First-principles data

At the hybrid DFT (HSE06) level, Mg2CdS2Te (Cmc21) shows a theoretical band gap of 3.10 eV.
At the hybrid DFT (HSE06) level, PdSiSe3 (C2/m) (-1% [100] uniaxial strain) shows a theoretical smallest direct gap of 2.083 eV.
According to hybrid DFT (HSE06), In5Ni (I4/mcm) (remark: doubtful: it includes the strain energy of another functional's geometry) has a formation energy of -0.06 eV/atom.
According to SG4, Al5PtCo4 (P4/mmm) (-0.8% equibiaxial strain in (001)) has a theoretical band gap of 0.00 eV.
According to PET-OMat-S (machine-learned potential), Al4RhNi (P3m1) has an elastic constant C44 of 55.19 GPa, a Poisson's ratio (Hill average) of 0.292, a longitudinal speed of sound in a polycrystal of 6.115 km/s, a transverse speed of sound in a polycrystal of 3.315 km/s and an elastic Debye temperature of 452.3 K.
According to CHGNet 0.3.0 (machine-learned potential), Mn3KO6 (C2/m) (remark: without LO-TO splitting) has a highest zone-center phonon frequency of 531 cm-1.
According to DFT (r2SCAN), InZnEu (Imm2) (+0.8% equibiaxial strain in (001)) has a net magnetic moment of 2.39 μB/atom. In experiments on unstrained InZnEu (alloy, Imma), the saturation moment per atom is 2.333 μB (in a saturating field, 5 K, magnetisation).
According to DFT (r2SCAN), RhTlSe2 (R-3m) (remark: without LO-TO splitting) has a highest zone-center phonon frequency of 215 cm-1.
According to MS-PBEl, CrMn2Fe (Fm-3m) (remark: doubtful) has a theoretical band gap of 0.00 eV.
According to PET-OMat-S (machine-learned potential), ordered Sn0.5Ge0.0625Si0.4375 (P-4) (remark: without LO-TO splitting) has a highest zone-center phonon frequency of 403 cm-1.
According to GW (G₀W₀@PBEsol), ordered PbSe0.5Te0.5 (Pmn21) has a theoretical smallest direct gap of 0.857 eV. When PbSe0.5Te0.5 (alloy, Fm-3m) is measured, the band gap is 0.3 eV (300 K, optical gap).
At the DFT (PBEsol) level, In2ZnRh4Fe (P4/mmm) shows a formation energy of -0.31 eV/atom.
At the hybrid DFT (HSE06) level, PdKCsSi2 (P-6m2) shows a volume of 41.7 Å³/atom.
According to DFT (r2SCAN), Sr2CdPBi (P21/m) has a density of 5.270 g/cm³, a mean distance to the nearest neighbour of 2.761 Å, a lattice constant a of 8.043 Å, a lattice constant b of 4.577 Å, a lattice constant c of 9.400 Å and a β of the conventional cell of 106.1 °.
According to DFT (PBEsol), Ga3Co4Ge (R-3m) (at the lattice parameters of Co4Ga3Sn) has an elastic constant C13 of 94.24 GPa, an elastic constant C33 of 192.3 GPa, an elastic constant C44 of 50.77 GPa, a largest spin moment on one atom of 0.575 μB, a Poisson's ratio (Hill average) of 0.325 and a longitudinal speed of sound in a polycrystal of 4.902 km/s.
At the hybrid DFT (HSE06) level, Al4In2As5Sb (P3m1) (at p = 2 GPa) shows a volume of 25.0 Å³/atom.
According to DFT (r2SCAN), HfTiTe4 (P-1) (remark: doubtful: it includes the strain energy of another functional's geometry) has a formation energy of -0.90 eV/atom.
According to PET-OMAD-S (machine-learned potential), CdZnHfMg (I4/mmm) has a shear modulus (Hill average) of 42.57 GPa, a Young's modulus (Hill average) of 108.8 GPa, a highest zone-centre vibration of the computed cell of 252.2 cm⁻¹, an energy relative to the Pmmm order of -15.38 meV/atom, a Poisson's ratio (Hill average) of 0.279 and a longitudinal speed of sound in a polycrystal of 4.056 km/s.
According to PET-OMAD-S (machine-learned potential), stannite ZnAg2GeSe4 has a formation energy of -0.26 eV/atom.
According to PBE0, 3R-GaCuO2 has a theoretical band gap of 3.15 eV. Measurements on it find a band gap of 2.55 eV (powder, optical absorption).
At the SevenNet-0 (machine-learned potential) level, Fe2LaBaO5 (P4/mmm) shows a bulk modulus of 110 GPa.
At the DFT (PBEsol) level, BaZrO3 (Pm-3m) (on the lattice of BaNpO3) shows a bulk modulus of 87 GPa.
At the vdW-DF2 level, ZnIr4Co (P4/mmm) (at the lattice parameters of CoPt4Zn) shows a density of states within about 0.2 eV of the Fermi level of 1.032 states/eV per atom, a spin polarisation near the Fermi level of 0.93 % and a largest spin moment on one atom of 1.370 μB.
According to DFT (r2SCAN), CdLi4N2 (C2/m) (+1.2% equibiaxial strain in (0001)) (remark: doubtful) has a mean electron effective mass of 0.61 m_e.